Calculated properties

At the DFT (r2SCAN) level, lithium antimonate [R-3] shows a phononic thermal conductivity κph parallel to the crystallographic a axis at 300 K from the BTE at the r2SCAN level of 12.43 W/mK, a r2SCAN lattice thermal conductivity κL in the b direction at 300 K from the phonon Boltzmann equation of 12.43 W/mK, a c-axis phonon thermal conductivity κph at T = 300 K (Boltzmann transport equation, r²SCAN meta-GGA) of 3.43 W/mK, a phonon mean free path at which the normalized cumulative κL reaches 0.5 (BTE with r2SCAN, T = 300 K) of 32.3 nm, a direction-averaged phonon thermal conductivity of the isotopically pure crystal at 300 K from the Boltzmann transport equation with r2SCAN of 9.47 W/mK and a proportion of heat-carrying phonon scattering due to four-phonon interactions in an r2SCAN BTE calculation at 300 K of 10.5 %.
According to r2SCAN+rVV10, ZnMg4S5 [R3m] has a phononic thermal conductivity κph parallel to the crystallographic a axis at 300 K from the BTE at the r2SCAN level of 20.30 W/mK, a r2SCAN lattice thermal conductivity κL in the b direction at 300 K from the phonon Boltzmann equation of 20.30 W/mK, a c-axis phonon thermal conductivity κph at T = 300 K (Boltzmann transport equation, r²SCAN meta-GGA) of 10.64 W/mK, a phonon mean free path at which the normalized cumulative κL reaches 0.5 (BTE with r2SCAN, T = 300 K) of 55.8 nm, a direction-averaged phonon thermal conductivity of the isotopically pure crystal at 300 K from the Boltzmann transport equation with r2SCAN of 17.85 W/mK and a proportion of heat-carrying phonon scattering due to four-phonon interactions in an r2SCAN BTE calculation at 300 K of 10.5 %.
At the DFT (r2SCAN) level, Cu2GeTeS2 [Imm2] shows a phononic thermal conductivity κph parallel to the crystallographic a axis at 300 K from the BTE at the r2SCAN level of 7.09 W/mK, a r2SCAN lattice thermal conductivity κL in the b direction at 300 K from the phonon Boltzmann equation of 5.25 W/mK, a c-axis phonon thermal conductivity κph at T = 300 K (Boltzmann transport equation, r²SCAN meta-GGA) of 5.08 W/mK, a phonon mean free path at which the normalized cumulative κL reaches 0.5 (BTE with r2SCAN, T = 300 K) of 122.6 nm, a direction-averaged phonon thermal conductivity of the isotopically pure crystal at 300 K from the Boltzmann transport equation with r2SCAN of 5.87 W/mK and a proportion of heat-carrying phonon scattering due to four-phonon interactions in an r2SCAN BTE calculation at 300 K of 15.5 %.
At the DFT (r2SCAN) level, olivine-type SnMg2Se4 shows a phononic thermal conductivity κph parallel to the crystallographic a axis at 300 K from the BTE at the r2SCAN level of 1.22 W/mK, a r2SCAN lattice thermal conductivity κL in the b direction at 300 K from the phonon Boltzmann equation of 1.88 W/mK, a c-axis phonon thermal conductivity κph at T = 300 K (Boltzmann transport equation, r²SCAN meta-GGA) of 2.39 W/mK, a phonon mean free path at which the normalized cumulative κL reaches 0.5 (BTE with r2SCAN, T = 300 K) of 32.1 nm, a direction-averaged phonon thermal conductivity of the isotopically pure crystal at 300 K from the Boltzmann transport equation with r2SCAN of 1.86 W/mK and a proportion of heat-carrying phonon scattering due to four-phonon interactions in an r2SCAN BTE calculation at 300 K of 6.4 %.
According to DFT (r2SCAN), TaIrO4 [I4_1md] has a phononic thermal conductivity κph parallel to the crystallographic a axis at 300 K from the BTE at the r2SCAN level of 14.42 W/mK, a r2SCAN lattice thermal conductivity κL in the b direction at 300 K from the phonon Boltzmann equation of 14.42 W/mK, a c-axis phonon thermal conductivity κph at T = 300 K (Boltzmann transport equation, r²SCAN meta-GGA) of 12.73 W/mK, a phonon mean free path at which the normalized cumulative κL reaches 0.5 (BTE with r2SCAN, T = 300 K) of 85.5 nm, a direction-averaged phonon thermal conductivity of the isotopically pure crystal at 300 K from the Boltzmann transport equation with r2SCAN of 13.88 W/mK and a proportion of heat-carrying phonon scattering due to four-phonon interactions in an r2SCAN BTE calculation at 300 K of 4.6 %.
At the DFT (r2SCAN) level, MoMg3N4 [Pmn2_1] shows a phononic thermal conductivity κph parallel to the crystallographic a axis at 300 K from the BTE at the r2SCAN level of 41.21 W/mK, a r2SCAN lattice thermal conductivity κL in the b direction at 300 K from the phonon Boltzmann equation of 34.04 W/mK, a c-axis phonon thermal conductivity κph at T = 300 K (Boltzmann transport equation, r²SCAN meta-GGA) of 43.17 W/mK, a phonon mean free path at which the normalized cumulative κL reaches 0.5 (BTE with r2SCAN, T = 300 K) of 145.9 nm, a direction-averaged phonon thermal conductivity of the isotopically pure crystal at 300 K from the Boltzmann transport equation with r2SCAN of 42.51 W/mK and a proportion of heat-carrying phonon scattering due to four-phonon interactions in an r2SCAN BTE calculation at 300 K of 2.5 %.
At the r2SCAN+rVV10 level, GaCdAgTe3 [Cm] shows a phononic thermal conductivity κph parallel to the crystallographic a axis at 300 K from the BTE at the r2SCAN level of 1.42 W/mK, a r2SCAN lattice thermal conductivity κL in the b direction at 300 K from the phonon Boltzmann equation of 1.88 W/mK, a c-axis phonon thermal conductivity κph at T = 300 K (Boltzmann transport equation, r²SCAN meta-GGA) of 1.47 W/mK, a phonon mean free path at which the normalized cumulative κL reaches 0.5 (BTE with r2SCAN, T = 300 K) of 41.5 nm, a direction-averaged phonon thermal conductivity of the isotopically pure crystal at 300 K from the Boltzmann transport equation with r2SCAN of 1.61 W/mK and a proportion of heat-carrying phonon scattering due to four-phonon interactions in an r2SCAN BTE calculation at 300 K of 29.6 %.
At the DFT (r2SCAN) level, wurtzite-kesterite copper zinc silicon sulfide shows a phononic thermal conductivity κph parallel to the crystallographic a axis at 300 K from the BTE at the r2SCAN level of 6.74 W/mK, a r2SCAN lattice thermal conductivity κL in the b direction at 300 K from the phonon Boltzmann equation of 5.77 W/mK, a c-axis phonon thermal conductivity κph at T = 300 K (Boltzmann transport equation, r²SCAN meta-GGA) of 6.18 W/mK, a phonon mean free path at which the normalized cumulative κL reaches 0.5 (BTE with r2SCAN, T = 300 K) of 184.2 nm, a direction-averaged phonon thermal conductivity of the isotopically pure crystal at 300 K from the Boltzmann transport equation with r2SCAN of 6.18 W/mK and a proportion of heat-carrying phonon scattering due to four-phonon interactions in an r2SCAN BTE calculation at 300 K of 11.9 %.
At the r2SCAN+rVV10 level, SnCdCu2Te3Se [Cm] shows a phononic thermal conductivity κph parallel to the crystallographic a axis at 300 K from the BTE at the r2SCAN level of 4.64 W/mK, a r2SCAN lattice thermal conductivity κL in the b direction at 300 K from the phonon Boltzmann equation of 4.60 W/mK, a c-axis phonon thermal conductivity κph at T = 300 K (Boltzmann transport equation, r²SCAN meta-GGA) of 4.13 W/mK, a phonon mean free path at which the normalized cumulative κL reaches 0.5 (BTE with r2SCAN, T = 300 K) of 114.2 nm, a direction-averaged phonon thermal conductivity of the isotopically pure crystal at 300 K from the Boltzmann transport equation with r2SCAN of 4.42 W/mK and a proportion of heat-carrying phonon scattering due to four-phonon interactions in an r2SCAN BTE calculation at 300 K of 16.3 %.
At the DFT (r2SCAN) level, half-Heusler BiCoZr shows a phononic thermal conductivity κph parallel to the crystallographic a axis at 300 K from the BTE at the r2SCAN level of 17.20 W/mK, a r2SCAN lattice thermal conductivity κL in the b direction at 300 K from the phonon Boltzmann equation of 17.20 W/mK, a c-axis phonon thermal conductivity κph at T = 300 K (Boltzmann transport equation, r²SCAN meta-GGA) of 17.20 W/mK, a phonon mean free path at which the normalized cumulative κL reaches 0.5 (BTE with r2SCAN, T = 300 K) of 59.9 nm, a direction-averaged phonon thermal conductivity of the isotopically pure crystal at 300 K from the Boltzmann transport equation with r2SCAN of 17.51 W/mK and a proportion of heat-carrying phonon scattering due to four-phonon interactions in an r2SCAN BTE calculation at 300 K of 3.8 %. Experiment gives it a thermal conductivity of 9 W/(m K) (polycrystal, 295 K, less the electrons' part).
According to DFT (r2SCAN), NbTaO4 [C2/m] has a phononic thermal conductivity κph parallel to the crystallographic a axis at 300 K from the BTE at the r2SCAN level of 9.91 W/mK, a r2SCAN lattice thermal conductivity κL in the b direction at 300 K from the phonon Boltzmann equation of 14.81 W/mK, a c-axis phonon thermal conductivity κph at T = 300 K (Boltzmann transport equation, r²SCAN meta-GGA) of 9.52 W/mK, a phonon mean free path at which the normalized cumulative κL reaches 0.5 (BTE with r2SCAN, T = 300 K) of 60.2 nm, a direction-averaged phonon thermal conductivity of the isotopically pure crystal at 300 K from the Boltzmann transport equation with r2SCAN of 11.29 W/mK and a proportion of heat-carrying phonon scattering due to four-phonon interactions in an r2SCAN BTE calculation at 300 K of 4.7 %.
At the DFT (r2SCAN) level, rock-salt calcium sulphide shows a phononic thermal conductivity κph parallel to the crystallographic a axis at 300 K from the BTE at the r2SCAN level of 27.03 W/mK, a r2SCAN lattice thermal conductivity κL in the b direction at 300 K from the phonon Boltzmann equation of 27.03 W/mK, a c-axis phonon thermal conductivity κph at T = 300 K (Boltzmann transport equation, r²SCAN meta-GGA) of 27.03 W/mK, a phonon mean free path at which the normalized cumulative κL reaches 0.5 (BTE with r2SCAN, T = 300 K) of 41.6 nm, a direction-averaged phonon thermal conductivity of the isotopically pure crystal at 300 K from the Boltzmann transport equation with r2SCAN of 29.23 W/mK and a proportion of heat-carrying phonon scattering due to four-phonon interactions in an r2SCAN BTE calculation at 300 K of 17.4 %.
According to DFT (r2SCAN), Ba2Lu2O5 [Ima2] has a phononic thermal conductivity κph parallel to the crystallographic a axis at 300 K from the BTE at the r2SCAN level of 2.43 W/mK, a r2SCAN lattice thermal conductivity κL in the b direction at 300 K from the phonon Boltzmann equation of 2.55 W/mK, a c-axis phonon thermal conductivity κph at T = 300 K (Boltzmann transport equation, r²SCAN meta-GGA) of 2.65 W/mK, a phonon mean free path at which the normalized cumulative κL reaches 0.5 (BTE with r2SCAN, T = 300 K) of 45.7 nm, a direction-averaged phonon thermal conductivity of the isotopically pure crystal at 300 K from the Boltzmann transport equation with r2SCAN of 2.54 W/mK and a proportion of heat-carrying phonon scattering due to four-phonon interactions in an r2SCAN BTE calculation at 300 K of 9.5 %.
At the DFT (r2SCAN) level, InCrB2O6 [R-3] (remark: without scattering by spins) shows a phononic thermal conductivity κph parallel to the crystallographic a axis at 300 K from the BTE at the r2SCAN level of 22.21 W/mK, a r2SCAN lattice thermal conductivity κL in the b direction at 300 K from the phonon Boltzmann equation of 22.21 W/mK, a c-axis phonon thermal conductivity κph at T = 300 K (Boltzmann transport equation, r²SCAN meta-GGA) of 18.49 W/mK, a direction-averaged phonon thermal conductivity of the isotopically pure crystal at 300 K from the Boltzmann transport equation with r2SCAN of 21.17 W/mK and a highest principal lattice thermal conductivity (LTC) at 300 K from an r2SCAN phonon BTE calculation of 22.21 W/mK.
According to r2SCAN+rVV10, CdMg2Te3 [Cc] has a phononic thermal conductivity κph parallel to the crystallographic a axis at 300 K from the BTE at the r2SCAN level of 4.63 W/mK, a r2SCAN lattice thermal conductivity κL in the b direction at 300 K from the phonon Boltzmann equation of 4.28 W/mK, a c-axis phonon thermal conductivity κph at T = 300 K (Boltzmann transport equation, r²SCAN meta-GGA) of 4.71 W/mK, a phonon mean free path at which the normalized cumulative κL reaches 0.5 (BTE with r2SCAN, T = 300 K) of 162.7 nm, a direction-averaged phonon thermal conductivity of the isotopically pure crystal at 300 K from the Boltzmann transport equation with r2SCAN of 4.56 W/mK and a proportion of heat-carrying phonon scattering due to four-phonon interactions in an r2SCAN BTE calculation at 300 K of 18.5 %.
According to DFT (r2SCAN), Au4SiO4 [P4_2/n] has a phononic thermal conductivity κph parallel to the crystallographic a axis at 300 K from the BTE at the r2SCAN level of 3.33 W/mK, a r2SCAN lattice thermal conductivity κL in the b direction at 300 K from the phonon Boltzmann equation of 3.33 W/mK, a c-axis phonon thermal conductivity κph at T = 300 K (Boltzmann transport equation, r²SCAN meta-GGA) of 2.68 W/mK, a phonon mean free path at which the normalized cumulative κL reaches 0.5 (BTE with r2SCAN, T = 300 K) of 40.3 nm, a direction-averaged phonon thermal conductivity of the isotopically pure crystal at 300 K from the Boltzmann transport equation with r2SCAN of 3.11 W/mK and a proportion of heat-carrying phonon scattering due to four-phonon interactions in an r2SCAN BTE calculation at 300 K of 11.8 %.
According to DFT (r2SCAN), InNaS2 [R-3m] has a phononic thermal conductivity κph parallel to the crystallographic a axis at 300 K from the BTE at the r2SCAN level of 3.36 W/mK, a r2SCAN lattice thermal conductivity κL in the b direction at 300 K from the phonon Boltzmann equation of 3.36 W/mK, a c-axis phonon thermal conductivity κph at T = 300 K (Boltzmann transport equation, r²SCAN meta-GGA) of 1.89 W/mK, a phonon mean free path at which the normalized cumulative κL reaches 0.5 (BTE with r2SCAN, T = 300 K) of 11.9 nm, a direction-averaged phonon thermal conductivity of the isotopically pure crystal at 300 K from the Boltzmann transport equation with r2SCAN of 2.87 W/mK and a proportion of heat-carrying phonon scattering due to four-phonon interactions in an r2SCAN BTE calculation at 300 K of 9.5 %.
According to DFT (r2SCAN), ThNiSn [F-43m] has a phononic thermal conductivity κph parallel to the crystallographic a axis at 300 K from the BTE at the r2SCAN level of 6.58 W/mK, a r2SCAN lattice thermal conductivity κL in the b direction at 300 K from the phonon Boltzmann equation of 6.58 W/mK, a c-axis phonon thermal conductivity κph at T = 300 K (Boltzmann transport equation, r²SCAN meta-GGA) of 6.58 W/mK, a phonon mean free path at which the normalized cumulative κL reaches 0.5 (BTE with r2SCAN, T = 300 K) of 29.0 nm, a direction-averaged phonon thermal conductivity of the isotopically pure crystal at 300 K from the Boltzmann transport equation with r2SCAN of 6.68 W/mK and a proportion of heat-carrying phonon scattering due to four-phonon interactions in an r2SCAN BTE calculation at 300 K of 7.4 %.
According to r2SCAN+rVV10, Mo3Te3Br [R-3] (remark: without scattering by electrons; metallic, and in good metals electrons carry most of the heat; the lattice part leaves out scattering by electrons, so may be too high) has a phononic thermal conductivity κph parallel to the crystallographic a axis at 300 K from the BTE at the r2SCAN level of 5.27 W/mK, a r2SCAN lattice thermal conductivity κL in the b direction at 300 K from the phonon Boltzmann equation of 5.27 W/mK, a c-axis phonon thermal conductivity κph at T = 300 K (Boltzmann transport equation, r²SCAN meta-GGA) of 4.81 W/mK, a direction-averaged phonon thermal conductivity of the isotopically pure crystal at 300 K from the Boltzmann transport equation with r2SCAN of 5.16 W/mK and a highest principal lattice thermal conductivity (LTC) at 300 K from an r2SCAN phonon BTE calculation of 5.27 W/mK.
According to DFT (r2SCAN), calcium tin oxide [R-3] has a phononic thermal conductivity κph parallel to the crystallographic a axis at 300 K from the BTE at the r2SCAN level of 13.82 W/mK, a r2SCAN lattice thermal conductivity κL in the b direction at 300 K from the phonon Boltzmann equation of 13.82 W/mK, a c-axis phonon thermal conductivity κph at T = 300 K (Boltzmann transport equation, r²SCAN meta-GGA) of 9.51 W/mK, a phonon mean free path at which the normalized cumulative κL reaches 0.5 (BTE with r2SCAN, T = 300 K) of 74.2 nm, a direction-averaged phonon thermal conductivity of the isotopically pure crystal at 300 K from the Boltzmann transport equation with r2SCAN of 12.58 W/mK and a proportion of heat-carrying phonon scattering due to four-phonon interactions in an r2SCAN BTE calculation at 300 K of 3.1 %. In experiments on CaSnO3 (Pnma), the thermal conductivity is 0.0333 W/(cm K) (ceramic, 338.6 K, sample density 5.08 g/cm3, water absorption 0.57%, longitudinal heat flow) and the thermal conductivity is 0.03 W/(cm K) (337.4 K, specimen density 5.08 g/cm3, 0.57% water absorption, second run).
According to DFT (r2SCAN), Sn7GeO16 [Immm] has a phononic thermal conductivity κph parallel to the crystallographic a axis at 300 K from the BTE at the r2SCAN level of 25.40 W/mK, a r2SCAN lattice thermal conductivity κL in the b direction at 300 K from the phonon Boltzmann equation of 24.66 W/mK, a c-axis phonon thermal conductivity κph at T = 300 K (Boltzmann transport equation, r²SCAN meta-GGA) of 29.01 W/mK, a phonon mean free path at which the normalized cumulative κL reaches 0.5 (BTE with r2SCAN, T = 300 K) of 74.6 nm, a direction-averaged phonon thermal conductivity of the isotopically pure crystal at 300 K from the Boltzmann transport equation with r2SCAN of 27.40 W/mK and a proportion of heat-carrying phonon scattering due to four-phonon interactions in an r2SCAN BTE calculation at 300 K of 3.4 %.
At the DFT (r2SCAN) level, GaMg2SbO6 [R3] shows a phononic thermal conductivity κph parallel to the crystallographic a axis at 300 K from the BTE at the r2SCAN level of 11.86 W/mK, a r2SCAN lattice thermal conductivity κL in the b direction at 300 K from the phonon Boltzmann equation of 11.86 W/mK, a c-axis phonon thermal conductivity κph at T = 300 K (Boltzmann transport equation, r²SCAN meta-GGA) of 13.62 W/mK, a phonon mean free path at which the normalized cumulative κL reaches 0.5 (BTE with r2SCAN, T = 300 K) of 71.7 nm, a direction-averaged phonon thermal conductivity of the isotopically pure crystal at 300 K from the Boltzmann transport equation with r2SCAN of 12.56 W/mK and a proportion of heat-carrying phonon scattering due to four-phonon interactions in an r2SCAN BTE calculation at 300 K of 4.0 %.
At the DFT (r2SCAN) level, Cd4GeSe6 [Cc] shows a phononic thermal conductivity κph parallel to the crystallographic a axis at 300 K from the BTE at the r2SCAN level of 1.02 W/mK, a r2SCAN lattice thermal conductivity κL in the b direction at 300 K from the phonon Boltzmann equation of 0.86 W/mK, a c-axis phonon thermal conductivity κph at T = 300 K (Boltzmann transport equation, r²SCAN meta-GGA) of 1.02 W/mK, a phonon mean free path at which the normalized cumulative κL reaches 0.5 (BTE with r2SCAN, T = 300 K) of 69.2 nm, a direction-averaged phonon thermal conductivity of the isotopically pure crystal at 300 K from the Boltzmann transport equation with r2SCAN of 0.97 W/mK and a proportion of heat-carrying phonon scattering due to four-phonon interactions in an r2SCAN BTE calculation at 300 K of 20.9 %.
At the r2SCAN+rVV10 level, Sn2SiTe6 [C2/c] shows a phononic thermal conductivity κph parallel to the crystallographic a axis at 300 K from the BTE at the r2SCAN level of 0.63 W/mK, a r2SCAN lattice thermal conductivity κL in the b direction at 300 K from the phonon Boltzmann equation of 0.45 W/mK, a c-axis phonon thermal conductivity κph at T = 300 K (Boltzmann transport equation, r²SCAN meta-GGA) of 0.40 W/mK, a phonon mean free path at which the normalized cumulative κL reaches 0.5 (BTE with r2SCAN, T = 300 K) of 15.9 nm, a direction-averaged phonon thermal conductivity of the isotopically pure crystal at 300 K from the Boltzmann transport equation with r2SCAN of 0.51 W/mK and a proportion of heat-carrying phonon scattering due to four-phonon interactions in an r2SCAN BTE calculation at 300 K of 14.0 %.